DFT results

When Mo1 Pt8 V1 (space group P4/m) is calculated with SevenNet-0 (machine-learned potential), the V/N is 15.4 Å^3/atom. We ran r2SCAN+rVV10 on hexagonal SrNiO3 (space group P63/mmc) (+1.5% uniaxial strain along [1-100]) and found that its V/N is 11.8 Å^3/atom. We ran r2SCAN+rVV10 on barium cuprate (space group Cmmm) ([010] axis strained uniaxially by -0.8%) and found that its V/N is 15.0 Å^3/atom. In the lab, Rh (Fm-3m) shows a volume of 13.75 Å³/atom (diffraction). We ran DFT (LDA) on Rh (space group Fm-3m) and found that its V/N is 13.3 Å^3/atom.